Simulation summary

With r2SCAN+rVV10, we obtain for InGa2Se4 [P-3m1] a volume of 25.4 Å³ per atom.
Calculations on cubic intermetallic MgZr₆In [Fm3̄m] with DFT-r2SCAN yield a volume of 22.3 Å³ per atom.
With r2SCAN+rVV10, we obtain for TlAlTe2 [I4/mcm] a volume of 31.0 Å³ per atom.
Calculations on cubic CaSc₃CO₃ [I4₁32] with DFT-r2SCAN yield a volume of 12.0 Å³ per atom.
As measured, Ba2Ta15O32 (R-3) has a volume of 12.61 Å³/atom (diffraction). Calculations on rhombohedral barium tantalum oxide Ba₂Ta₁₅O₃₂ [R3̄] with DFT-r2SCAN yield a volume of 12.8 Å³ per atom.
With r2SCAN+rVV10, we obtain for orthorhombic BeGeN₂ [Pna2₁] a volume of 9.1 Å³ per atom.
With r2SCANh, we obtain for rhombohedral Cu₄InB₆Se₆ [R3̄] a volume of 18.9 Å³ per atom.
With r2SCANh, we obtain for orthorhombic HgAl₃BiSb₂Te [Pmm2] a volume of 31.5 Å³ per atom.
Calculations on orthorhombic lead lanthanum copper selenide PbLaCuSe₃ [Pnma] with DFT-HSE06 yield a volume of 25.1 Å³ per atom.
Calculations on tetragonal rhodium palladium germanide Rh₄Pd₅Ge [P4/m] with DFT-r2SCAN yield a volume of 14.3 Å³ per atom.
As measured, TaV2 (Fd-3m) has a volume of 15.29 Å³/atom (diffraction). With DFT-r2SCAN, we obtain for C15 TaV2 [Fd-3m] a volume of 14.9 Å³ per atom.
Calculations on hexagonal protactinium cadmium carbide Pa₂CdC [P6₃/mmc] with DFT-PBEsol yield a volume of 20.0 Å³ per atom.
With DFT-r2SCAN, we obtain for trigonal intermetallic Mg₂HfIr₂Ag [P3̄m1] a volume of 16.5 Å³ per atom.
Calculations on Rb2As3 [Fmmm] with r2SCAN+rVV10 yield a volume of 34.5 Å³ per atom.
Calculations on trigonal molybdenum aluminum silicide MoAlSi [P3₁12] with DFT-PBEsol yield a volume of 14.1 Å³ per atom.
With DFT-PBEsol, we obtain for rhombohedral ScTi₆B₄N₅ [R3m] a volume of 9.1 Å³ per atom.